Ga2SnGeS6 (Fdd2): calculated and measured properties

Density
- expt.: 3.651 g/cm³ (orthorhombic, calculated from X-ray cell)
- calculated, r²SCAN+rVV10: 3.68 g/cm³

Volume
- expt.: 23.79 Å³/atom (298 K, diffraction)
- calculated, BEEF-vdW: 25.61 Å³/atom
- calculated, OFR2: 23.66 Å³/atom
- calculated, vdW-DF2: 26.6 Å³/atom
- calculated, HSEsol: 23.55 Å³/atom
- calculated, rev-vdW-DF2: 23.83 Å³/atom
- calculated, PBE: 25.38 Å³/atom
- calculated, MS2: 24.3 Å³/atom
- calculated, r2SCAN: 24.44 Å³/atom
- calculated, rVV10: 24.39 Å³/atom
- calculated, PBE0: 24.73 Å³/atom
- calculated, B3LYP: 26.62 Å³/atom
- calculated, LDA: 22.32 Å³/atom
- calculated, HSE06: 24.78 Å³/atom
- calculated, PBEsol: 23.44 Å³/atom